First-principles data

Calculations on InCrSnF6 in P3m1 with r2SCAN+U+rVV10 yield a valence-band hole effective mass within the ab plane of 8.0 m₀ and a hole mass parallel to the c-axis of 10 m₀. Calculations on Rb2KFeOF5 in I4mm with r2SCAN+U yield a valence-band hole effective mass within the ab plane of 7.7 m₀ and a hole mass parallel to the c-axis of 40 m₀. Calculations on BaSr2Np3N8 in R3m with DFT (r2SCAN) yield an effective mass of conduction electrons within the a–b plane of 3.2 m₀ and an electron m* (∥ c) of 34 m₀. With hybrid DFT (HSE06), we obtain for Sm4N2S3 in C2/m (remark: 4f levels left out) a theoretical smallest direct gap of 2.16 eV. With DFT (r2SCAN), we obtain for K2NiF4-type strontium orthostannate in I4/mmm a shear elastic modulus of 72.1 GPa, a Young's modulus (Y) of 182 GPa, a Poisson ratio (ν) of 0.26, a density of 5.72 g/cm^3, a bulk modulus of elasticity of 126 GPa and a Ranganathan–Ostoja-Starzewski anisotropy index of 0.13. In experiments on it, the bulk modulus is 122 GPa (powder, synchrotron XRD in a diamond anvil cell). With DFT (r2SCAN), we obtain for ruthenium-99 Mössbauer spectra of Ca2RuGe2 in C2/m a Ru isomer shift relative to Ru metal of -0.41 mm/s, an eQV_zz(Ru) of -0.25 mm/s, an electric field gradient (EFG) V_zz at ruthenium nuclei of -3.17 ×10²¹ V/m² and a Ru-site field-gradient asymmetry parameter of 0.40. With DFT (r2SCAN), we obtain for IrCuZn3 in C2/m an E_form of -0.2 eV atom⁻¹. With r2SCAN+rVV10, we obtain for yttrium tritelluride in Cmcm an interband imaginary permittivity ε″ at 3 eV of 7.7 and an interband imaginary permittivity ε″ at 5 eV of 9.8. Calculations on Ag3MnI2F6 in C2/m with r2SCAN+U yield a g(E_F) of 0.38 per eV per atom. Calculations on Nb2Co3Si Laves phase with DFT (r2SCAN) yield a partial DOS of Nb 4d states at E_F per eV and Nb atom of 1.16, a partial DOS of Co 3d states at E_F per eV and Co atom of 0.94 and a partial DOS of Si 3p states at E_F per eV and Si atom of 0.19. Calculations on Sr2LaGe6 in P6/mmm with DFT (r2SCAN) yield an interband imaginary permittivity ε″ at 0.5 eV of 43, an interband imaginary permittivity ε″ at 0.75 eV of 49, an interband imaginary permittivity ε″ at 1 eV of 46, an interband imaginary permittivity ε″ at 1.25 eV of 28, an interband imaginary permittivity ε″ at 1.5 eV of 18 and an interband imaginary permittivity ε″ at 2 eV of 21. With DFT (r2SCAN), we obtain for Sr2BiScO6 in R-3 a minimum Bi–O interatomic distance of 2.09 Å, a minimum Sc–O interatomic distance of 2.09 Å and a minimum Sr–O interatomic distance of 2.52 Å. With DFT (r2SCAN), we obtain for Y4PdSe3 in Cmmm an interband imaginary permittivity ε″ at 0.5 eV of 46, an interband imaginary permittivity ε″ at 0.75 eV of 32, an interband imaginary permittivity ε″ at 1 eV of 19, an interband imaginary permittivity ε″ at 1.25 eV of 12, an interband imaginary permittivity ε″ at 1.5 eV of 7.6 and an interband imaginary permittivity ε″ at 2 eV of 7.2. With r2SCAN+rVV10 shifted to the HSE06 gap, we obtain for C12H16N2O3 in P-1 an index of refraction at 45° to the b-axis for a wavelength of 589 nm of 1.59, a n (λ = 589 nm, E at 29° to a) of 1.74 and a refractive index (589 nm, 11° from c) of 1.77. Calculations on ScPd14Ga in P4/mmm with DFT (r2SCAN) yield a real permittivity ε′ at 633 nm of -9.9 and an imaginary part of the dielectric constant at a wavelength of 633 nm of 19. Calculations on K4Mg3Cl10 in I4/mmm with r2SCAN+rVV10 yield an effective mass of conduction electrons within the a–b plane of 0.40 m₀ and an electron m* (∥ c) of 0.77 m₀. With r2SCAN+rVV10, we obtain for Cs2HgCd2Se4 in C2/m an average Cs Bader charge of 0.79 e, an average Hg Bader charge of 0.46 e, an average Cd Bader charge of 0.76 e and an average Se Bader charge of -0.89 e. Calculations on K5AuAs2 in P63/mmc with hybrid DFT (HSE06) yield a theoretical smallest direct gap of 1.10 eV, a theoretical band gap including spin-orbit coupling of 1.00 eV and a theoretical minimum vertical band gap in the presence of SOC of 1.00 eV. With r2SCAN+U+rVV10, we obtain for CdNiCl4 in C2/m a b-axis hole effective mass of 1.4 m₀, a hole effective mass along the a axis of 3.5 m₀ and a m_h* (⊥ ab plane) of 14 m₀. Calculations on Ca2Ir3PtGa4 in P-4m2 with DFT (r2SCAN) yield a minimum Ir–Ga interatomic distance of 2.45 Å, a minimum Pt–Ga interatomic distance of 2.50 Å and a minimum Ca–Ga interatomic distance of 3.20 Å. Calculations on VSbSe4 in C2/m with r2SCAN+rVV10 yield an average electron effective mass of 0.53 m₀. With DFT (r2SCAN), we obtain for Zr2Ir12Si7 in P-3 an interband imaginary permittivity ε″ at 3 eV of 18 and an interband imaginary permittivity ε″ at 5 eV of 10. With DFT (r2SCAN), we obtain for FeCo2Pt in I-4m2 an electric field gradient (EFG) V_zz at iron nuclei of -0.75 ×10²¹ V/m² and a Fe-site field-gradient asymmetry parameter of 0.00. Calculations on CsMnMoCl6 in P312 with r2SCAN+U+rVV10 yield a valence-band hole effective mass within the ab plane of 11 m₀ and a hole mass parallel to the c-axis of 19 m₀. With r2SCAN+U, we obtain for CoHPO4·H2O in R-3 an average Co Bader charge of 1.49 e, an average H Bader charge of 0.65 e, an average P Bader charge of 3.87 e and an average O Bader charge of -1.46 e. Calculations on C6H18FeHgN4S5Sb2 in P-1 with r2SCAN+rVV10 yield a shear elastic modulus of 8.3 GPa, a Young's modulus (Y) of 21.6 GPa, a Poisson ratio (ν) of 0.30, a density of 3.12 g/cm^3, a bulk modulus of elasticity of 18.3 GPa and a Ranganathan–Ostoja-Starzewski anisotropy index of 1.1. With r2SCAN+rVV10, we obtain for ordered Mg0.2Hg0.8Se in I-4m2 a partial DOS of Hg 5d states at E_F per eV and Hg atom of 0.001 and a partial DOS of Se 4p states at E_F per eV and Se atom of 0.004. Calculations on Sc3AlO in Cmcm with DFT (r2SCAN) yield an occupation n_3d per Sc atom of 1.8, an E_F-referenced center of mass of the occupied Sc 3d partial DOS of -1.68 eV, an occupation n_3p per Al atom of 2.7, an E_F-referenced center of mass of the occupied Al 3p partial DOS of -1.87 eV, an occupation n_2p per O atom of 5.0 and an E_F-referenced center of mass of the occupied O 2p partial DOS of -6.44 eV. With DFT (r2SCAN), we obtain for Cs3LaSb2O6 in P-3m1 an avg. Bader vol. (Cs) of 35.0 Å³, an avg. Bader vol. (La) of 18.8 Å³, an avg. Bader vol. (Sb) of 28.9 Å³ and an avg. Bader vol. (O) of 16.8 Å³. Calculations on CaPt4P6 in C2/c with DFT (r2SCAN) yield an electron density-of-states effective mass of 0.62 m₀, a N_c at room temperature of 1.2e+19 cm⁻³, an energy separation to the next conduction band of 0.95 eV, an effective mass of holes of 0.42 m₀, a m*_DOS,h of 1.2 m₀ and an effective density of states for holes at room temperature of 3.3e+19 cm⁻³. With DFT (r2SCAN), we obtain for PdAg2S in Cmcm an absorption cross section per particle volume (C_abs/V) for a small sphere immersed in water, 400 to 700 nm of 14 μm²/μm³ and an absorption cross section per particle volume (C_abs/V) for a small sphere immersed in water, 700 to 1350 nm of 6.6 μm²/μm³. With DFT (r2SCAN), we obtain for WPdPt4 in Pmmm an average interband ε₂ between 800 and 2500 nm of 63.